{"formula": "orthorhombic Sm2CoGa3", "sg": "Pmm2", "xc": "the Hubbard-I limit (on PBEsol, with multiplets scaled to measurement)", "4f electron-addition energy relative to the Fermi level [eV]": 1.33, "rare-earth valence (Hubbard-I)": 3}
{"formula": "orthorhombic Sm5CuBi3", "sg": "Pnma", "xc": "the Hubbard-I limit (on PBEsol, with multiplets scaled to measurement)", "4f electron-addition energy relative to the Fermi level [eV]": 0.54, "rare-earth valence (Hubbard-I)": 3}
{"formula": "SmMo2Si2C", "sg": "P4/mmm", "xc": "the Hubbard-I limit (on PBEsol, with multiplets scaled to measurement)", "4f electron-addition energy relative to the Fermi level [eV]": 1.33, "rare-earth valence (Hubbard-I)": 3}
{"formula": "SmCd2Ga2", "sg": "Imma", "xc": "the Hubbard-I limit (on PBEsol, with multiplets scaled to measurement)", "4f electron-addition energy relative to the Fermi level [eV]": 1.10, "rare-earth valence (Hubbard-I)": 3}
{"formula": "tetragonal Sm2MgSi2", "sg": "P4/mbm", "xc": "the Hubbard-I limit (on PBEsol, with multiplets scaled to measurement)", "4f electron-addition energy relative to the Fermi level [eV]": 1.46, "rare-earth valence (Hubbard-I)": 3}
{"formula": "tetragonal SmScSb", "sg": "I4/mmm", "xc": "the Hubbard-I limit (on PBEsol, with multiplets scaled to measurement)", "4f electron-addition energy relative to the Fermi level [eV]": 0.61, "rare-earth valence (Hubbard-I)": 3}
{"formula": "cubic Sm3InC", "sg": "Pm-3m", "xc": "the Hubbard-I limit (on PBEsol, with multiplets scaled to measurement)", "4f electron-addition energy relative to the Fermi level [eV]": 1.44, "rare-earth valence (Hubbard-I)": 3}
{"formula": "tetragonal Sm7Hg6Si2", "sg": "I4/mmm", "xc": "the Hubbard-I limit (on PBEsol, with multiplets scaled to measurement)", "4f electron-addition energy relative to the Fermi level [eV]": 0.67, "rare-earth valence (Hubbard-I)": 3}
{"formula": "SmZnSi", "sg": "P63/mmc", "xc": "the Hubbard-I limit (on PBEsol, with multiplets scaled to measurement)", "4f electron-addition energy relative to the Fermi level [eV]": 1.25, "rare-earth valence (Hubbard-I)": 3}
{"formula": "tetragonal SmGa2Al2", "sg": "I4/mmm", "xc": "the Hubbard-I limit (on PBEsol, with multiplets scaled to measurement)", "4f electron-addition energy relative to the Fermi level [eV]": 0.64, "rare-earth valence (Hubbard-I)": 3}
{"formula": "monoclinic La3SmAl2", "sg": "P2_1/m", "xc": "the Hubbard-I limit (on PBEsol, with multiplets scaled to measurement)", "4f electron-addition energy relative to the Fermi level [eV]": 0.55, "rare-earth valence (Hubbard-I)": 3}
{"formula": "hexagonal Sm3ZrBi5", "sg": "P6_3/mcm", "xc": "the Hubbard-I limit (on PBEsol, with multiplets scaled to measurement)", "4f electron-addition energy relative to the Fermi level [eV]": 0.62, "rare-earth valence (Hubbard-I)": 3}